[PBEsol] Ba2SrH3O3Br3 in R3: min. optical phonon freq. at Γ (imag. as negative) = 37.92 1/cm, one-third of the trace of the high-frequency dielectric tensor = 3.340, orientationally averaged refractive index in the long-wavelength limit = 1.828, birefringence (ne − no) = -0.055
[r2SCAN] Al2TiSi in I4/mmm, No. 139: density of states within about 0.2 eV of the Fermi energy = 0.413 states/eV per atom, average band velocity magnitude at EF = 4.061 10⁵ m/s, orientationally averaged unscreened plasma frequency = 3.786 eV, unscreened plasma energy in the basal plane = 3.704 eV, ωp ∥ c = 3.944 eV, bulk resistivity × MFP, directional mean = 15.50 10⁻¹⁶ Ω m²
[r²SCAN+rVV10+SOC] Ag3Au5 in Amm2: atomic volume = 17.0 Å3/atom
[PBEsol] SnRuZr in P-62m, No. 189, with the lattice vectors of ZrRuAl: average nearest-neighbor distance ⟨dNN⟩ = 2.668 Å, average distance from the Sn site to its 4 nearest neighbors = 2.621 Å
[PET-MAD-S 1.6 (machine-learned potential)] Al2Ti6C in P4/mmm, No. 123: C44 = 82.78 GPa, ν_VRH = 0.267, longitudinal sound velocity vl (polycrystalline) = 7.210 km s⁻¹, isotropic aggregate VS = 4.063 km s⁻¹, Debye temperature ΘD from the average sound velocity = 540.0 K
[optB88-vdW] wolframite-type MoNiO4, biaxial ε∥ = +1%, (010) plane (remark: not the ground state): maximum local spin moment = 1.524 μ_B [expt.: unstrained MoNiO4 (C2/m): ordered moment 1.45 μB (for Ni, 1.5 K, neutron powder diffraction)]
[vdW-DF-cx] ZnIrCa2C in P4/mmm, No. 123: density of states within about 0.2 eV of the Fermi energy = 0.428 states/eV per atom
[HSE06] BaGeP2S8 in C2/m, No. 12: atomic volume = 23.7 Å3/atom